Simulation summary

With hybrid DFT (HSE06), we obtain for GeS2 (space group Fdd2) a volume of 29 A^3/atom. Experiment gives GeS2 (Fdd2) a volume of 24.82 Å³/atom (diffraction).
With DFT (r2SCAN), we obtain for ZnLu₂O₄ (space group Fd3̄m) a volume of 13 A^3/atom.
Calculations on Pt₂RhCu₅ (space group I4/mmm) with r²SCAN+SOC yield a volume of 13 A^3/atom.
Calculations on Zn₂Cu₃Ge (space group R3̄m) with DFT (LDA) yield a volume of 13 A^3/atom.
With WC, we obtain for TaRhPtCu (space group F4̄3m) a volume of 15 A^3/atom.
Calculations on HfV₃C₂N₂ (space group Pmmm) with DFT (PBEsol) yield a volume of 10 A^3/atom.
With DFT (LDA), we obtain for InGeTe (space group R3̄m) a volume of 30 A^3/atom.
Calculations on Cu3AuF8 (space group C2/m) with r²SCAN+D3(BJ) (remark: not the ground state) yield a volume of 12 A^3/atom.
Calculations on ordered Mo₀.₅W₀.₅Se₁.₇₅S₀.₂₅ (space group Cm) (uniaxially strained by -1.5% along [001]) with DFT (LDA) yield a volume of 19 A^3/atom.
Calculations on tetragonal HfO₂ with rMS-RPBEl yield a volume of 11 A^3/atom. Measurements on HfO2 (P21/c) find a volume of 11.53 Å³/atom (diffraction).
With DFT (r2SCAN), we obtain for ZrSc₂Pt₃Pd₃In₃ (space group Imm2) (under biaxial strain of -1% in the (100) plane) a volume of 17 A^3/atom.
With LAK, we obtain for Mg₂ScSn (space group P4/mmm) a volume of 22 A^3/atom.
Calculations on Ga₂Al₃P₂Bi₃ (space group R3m) with PET-MAD-S 1.6 (machine-learned potential) yield a volume of 27 A^3/atom.
Calculations on Au₄In₇Cu (space group P4̄3m) with r²SCAN+SOC yield a volume of 22 A^3/atom.
Calculations on HfTi₂GeO₈ (space group Imm2) with DFT (PBEsol) yield a volume of 11 A^3/atom.
Calculations on ordered Sn₀.₂Ge₀.₈ (space group Imma) (under biaxial strain of +2.4% in the (100) plane) with hybrid DFT (HSE06) yield a volume of 26 A^3/atom.
With DFT (r2SCAN), we obtain for LaHf2Ga2 (space group I4/mmm) a volume of 23 A^3/atom.
With hybrid DFT (HSE06), we obtain for ordered AlAs₀.₅Sb₀.₅ (space group P4̄m2) a volume of 26 A^3/atom.
With hybrid DFT (HSE06), we obtain for Sc₃SiC (space group Pm3̄m) a volume of 17 A^3/atom.
Calculations on CuTi2Sb2P (space group Cm) with PET-OMAD-S (machine-learned potential) (remark: doubtful: it relaxed to a cell whose proportions differ from the given one's by over 8%) yield a volume of 18 A^3/atom.
With vdW-DF2, we obtain for Rb2YScSe2S2 (space group P2/m) a volume of 29 A^3/atom.
Calculations on HfCu4Au (space group F-43m) with OFR2 yield a volume of 13 A^3/atom.
With DFT (LDA), we obtain for Hf2ZnN (space group P63/mmc) (at 3 GPa) a volume of 15 A^3/atom.
Calculations on Ba₄AsBiO (space group I4mm) with DFT (PBEsol) yield a volume of 34 A^3/atom.
Calculations on MnCd3O4 (space group Pmmm) with MACE-MPA-0 (machine-learned potential) (remark: not the ground state) yield a volume of 13 A^3/atom.
Calculations on Fe₂CoIr₆ (space group P3̄1m) with DFT (PBEsol) yield a volume of 13 A^3/atom.
With DFT (LDA), we obtain for ZnCd4S2Se3 (space group Imm2) a volume of 25 A^3/atom.
Calculations on LiLaPtSn (space group F4̄3m) with PET-OMAD-S (machine-learned potential) yield a volume of 20 A^3/atom.
Calculations on ordered Sc₀.₂₅In₀.₂₅Ga₀.₅N (space group P2/m) (uniaxially strained by +3% along [001]) with DFT (r2SCAN) yield a volume of 11 A^3/atom.
Calculations on TaCu₂Zn₃ (space group P4/mmm) with DFT (r2SCAN) yield a volume of 14 A^3/atom.
With SevenNet-0+D3(BJ) (machine-learned potential), we obtain for ordered GaTa₀.₅Nb₀.₅O₄ (space group Cm) a volume of 13 A^3/atom.
With r²SCAN+SOC, we obtain for BaAu₃Ga (space group I4mm) a volume of 23 A^3/atom.